Simulation summary

Formula	Space group	Case	Method	Remark	Result	expt.
Sb₂O₅	#14	+1.6% biaxial (100) strain at constant perpendicular cell length	PET-MAD-S 1.6 (machine-learned potential)	-	energy relative to the unstrained structure 7.114 meV atom⁻¹; ⟨σ_∥⟩ (tension positive) 5.989 GPa	-
3R-TaS₂	-	under an applied pressure of 0.5 GPa	LDA	-	atomic volume 17.9 A^3/atom	TaS2 (Fmm2) at ambient pressure: volume = 35.06 Å³/atom (diffraction)
Ge3Si3N8	C2	-2% biaxial strain in the (100) plane	MACE-MPA-0+D3(BJ) (machine-learned potential)	-	atomic volume 10.3 A^3/atom	-
SnSTe	-	ultrathin sheet, under an in-plane biaxial strain of -0.5%	PBE	doubtful	work function φ 5.70 eV	-
ordered Zr₀.₅Ti₀.₅Si₀.₅Ge₀.₅	#6	under an applied pressure of 12 GPa	LDA	-	atomic volume 15.0 A^3/atom	-
Sr₂TiPbO₆	#87	-	LAK	doubtful	hole eff. mass (directional harmonic avg.) 2.367 m_e	-
ZnPbSi	#194	-	PBEsol	doubtful: the cell is unstable against strain in DFT	C11 -6.82 GPa; C12 164.2 GPa; C13 33.33 GPa; C33 96.29 GPa; C44 -13.19 GPa	-
SrCaPt₃O₈	#160	-	LDA	-	mass density 8.071 g/cc; average nearest-neighbor distance 2.059 Å; a 6.251 Å; c-axis length 15.34 Å; Sr-site bond length averaged over the 6 nearest neighbours 2.417 Å	-
ordered Hf₀.₇₅Zr₀.₂₅N	#2	C2/m ordered phase, 42% dissimilar pairs	PBEsol	-	a 3.186 Å; unit-cell edge length b 5.516 Å; c-axis length 5.526 Å; mass density 12.39 g/cc; average nearest-neighbor distance 2.238 Å	-
NiFe	R-3m	-2% uniaxial strain along [11-20]	PBEsol	-	density of states within about 0.2 eV of the Fermi energy 0.931 states/eV per atom; mean Fermi velocity ⟨v_F⟩ 3.404 10⁵ m/s; spin polarization near the Fermi level -40.57 %; maximum atom-resolved spin moment 2.345 Bohr magnetons; energy relative to the unstrained structure 3.314 meV atom⁻¹; uniaxial stress (tension positive) -5.001 GPa	unstrained NiFe (alloy, Fm-3m): ordered moment = 2.6 μB (for Fe, neutron diffuse scattering)
RbMnTe₂	#119	+3% (100) biaxial strain	SCAN	-	calculated VBM–CBM gap 0.00 eV	-
Ba₃CdTa₂O₉	#164	+1.5% (0001) biaxial strain	PBE	-	atomic volume 15.3 A^3/atom	-
AgP₂	#14	shear strain of +3% between the [001] and [010] directions	PBE	-	calculated direct gap E_g,dir 0.635 eV	-
Ti3Pd4NiSi8	Pm	-	LAK	doubtful: it includes the strain energy of another functional's geometry	ΔE_f -0.32 eV atom⁻¹	-
LiCu₃In₂	#194	-	MACE-MPA-0 (machine-learned potential)	-	atomic volume 18.7 A^3/atom	-
HfTiNb2N4	P2/m	+1% uniaxial strain along [001], other dimensions held	PBEsol	-	average nearest-neighbor distance 2.169 Å; shortest Ti–neighbor distance in the first coordination shell 2.144 Å; longest Ti–neighbour distance in the first coordination sphere 2.153 Å	-
GaAlAsSb	Pmm2	-	SevenNet-0 (machine-learned potential)	without LO-TO splitting	highest phonon wavenumber at q = 0 (without LO–TO splitting) 302 cm-1	-
InGaAs2	P3m1	-	PBE	-	ΔE_f -0.25 eV atom⁻¹	-
MgAg2SiSe4	I-4	-	MS2	doubtful	hole eff. mass (directional harmonic avg.) 1.084 m_e	-
ordered Ga₀.₂₅Al₀.₇₅N	#6	-	r2SCAN	-	calculated VBM–CBM gap 4.15 eV	Ga0.25Al0.75N (alloy, P63mc): band gap = 5.2 eV (film, doped, 295 K, photoluminescence)
CoPdSi	F-43m	-	PET-OMat-S (machine-learned potential)	-	Hill shear modulus 56.70 GPa; E_VRH 152.9 GPa; C11 295.6 GPa; C12 103.9 GPa; C44 39.33 GPa; polycrystalline Poisson's ratio ν (Hill average) 0.348	-
GaInO₃	#161	at the lattice parameters of ScInO₃	PBEsol	without LO-TO splitting	highest phonon wavenumber at q = 0 (without LO–TO splitting) 547 cm-1	-
K4Ag2AsBi	Amm2	+3% biaxial strain in the (001) plane	PBEsol	-	atomic volume 33.1 A^3/atom	-
ZrNbO₄	#4	-	TPSS	doubtful	density of states within about 0.4 eV of the Fermi energy 0.401 states/eV per atom	-
willemite-II Si3N4	I-43d	+2% uniaxial strain along [001]	PBE	-	lowest ω_opt(Γ) (< 0 if imaginary) 274.8 cm-1; average ε_∞ 4.712; directionally averaged long-wavelength refractive index 2.171; n_e − n_o 0.011	unstrained Si3N4 (amorphous): refractive index = 1.99 (293 K); unstrained Si3N4 (phase not stated): electronic permittivity = 4
GeSiAs₂O	#9	-	HSE06@PBE	doubtful: the step to a band edge, which was taken from another method's bands, may not hold here	calculated direct gap E_g,dir 1.579 eV	-
ordered Ba₀.₅Ca₀.₅RuO₃	#44	-	PBE	-	atomic volume 12.5 A^3/atom	-
TaCu	#166	-	PET-OMat-S (machine-learned potential)	-	Hill shear modulus 28.06 GPa; E_VRH 79.64 GPa; C11 210.6 GPa; C12 160.7 GPa; C13 118.9 GPa; C33 259.4 GPa	-
AgCu₃O₂	#64	-	PBEsol	doubtful	unit-cell edge length b 6.848 Å; c-axis length 8.463 Å	-
C14 YRu₂	-	-	r2SCAN	-	ΔE_f -0.34 eV atom⁻¹	-
alpha-LiBO₂	-	-2.25% strain applied along the [001] axis	PBEsol	doubtful	hole eff. mass (directional harmonic avg.) 2.133 m_e	-
ordered Si₀.₅Ge₀.₂₅Sn₀.₂₅	#160	+1.5% (101̄0) biaxial strain	LDA	-	density of states within about 0.2 eV of the Fermi energy 0.064 states/eV per atom	-